Computed values

Compound, Symmetry, System, Method, Result, experimental value
La2Hf2O7, Fd-3m, on the lattice of Lu2Hf2O7, DD-RSH-CAM, calculated smallest valence-to-conduction band gap at the same k-point 7.233 eV, -
chalcopyrite ZnSnAs2, I-42d, uniaxially strained by -1.6% along [001], vdW-DF2, volume 29 A^3/atom, unstrained ZnSnAs2 (I-42d): volume = 25.04 Å³/atom (diffraction)